Calculated properties

| compound | space group | system | functional | remark | volume [Å³ per atom] | observed |
|---|---|---|---|---|---|---|
| ScGeNO2 | I212121, orthorhombic | - | hybrid DFT (HSE06) | - | 10 | - |
| TaCo | Pm-3m, cubic | -3% biaxial strain in the (001) plane | hybrid DFT (HSE06) | not the ground state; doubtful | 14 | - |
| Nb4WSe10 | R3m, rhombohedral | -1.5% biaxial strain in the (0001) plane | r2SCAN+rVV10 | - | 21 | - |
| Ca2CuGe2 | C2/m, monoclinic | - | DFT (r2SCAN) | - | 21 | - |
| MnFeIn | Pnma, orthorhombic | - | DFT (r2SCAN) | - | 16 | - |
| GaAl4P4As | R3m, rhombohedral | - | PET-OMAD-S (machine-learned potential) | - | 21 | - |
| Sr2RuAuZn6 | C2/m, monoclinic | - | DFT (r2SCAN) | - | 22 | - |
| Sc4AsTe4 | C2/m | - | hybrid DFT (HSE06) | - | 26 | - |
| TiSn2S6 | R-3, rhombohedral | - | rVV10 | - | 22 | - |
| CrB-type YGe | Cmcm, orthorhombic | - | DFT-PBEsol | - | 22 | - |
| As2PTe3 | P-3m1 | - | r2SCAN+rVV10 | - | 26 | - |
| indium bismuthide | P4/nmm, tetragonal | - | mBEEF | - | 31 | volume 29.88 Å³/atom (diffraction) |
| Hf2InN | P63/mmc, hexagonal | - | SevenNet-0 (machine-learned potential) | - | 17 | - |
| Cd2Zn3Se3Te2 | Cm | - | DFT (r2SCAN) | - | 27 | - |
| NiRhPdGa | F-43m, cubic | +2% biaxial strain in the (001) plane | DFT (LDA) | - | 13 | - |
| HfSnS3Se | Cm, monoclinic | -1.6% uniaxial strain along [010] | r2SCAN+D3(BJ) | - | 23 | - |